Sb₂SeS₂ (space group R-3m) / r2SCAN+rVV10 / calculated band gap 0.65 eV; vs observed: Sb2SeS2 (alloy, Pnma): band gap = 1.42 eV (film, optical transmission)
MgCdAs4 (space group F222) / r2SCAN / volume 24.8 Å³/atom
Ni4Al7Se2 (space group R-3m) / r2SCAN / energy of formation -0.61 eV/atom
Mg₂RuF₆ (space group P4₂/mnm) / HSE06 / calculated least direct gap 4.12 eV / calculated band gap with spin-orbit coupling 3.98 eV
RbGa4O(OH)3F8 (space group Cm), (31-1) surface / r2SCAN / surface energy 0.54 J/m2
Sr₈Pd (space group Fm-3m) / PBEsol / net moment 0.00 μB/atom
SrRu₂O₄(10-1) surface (space group P2₁/m) / r2SCAN / work function 3.81 eV
Ca4(CN2)N2 (space group P2/m) / HSE06 / volume 16.0 Å³/atom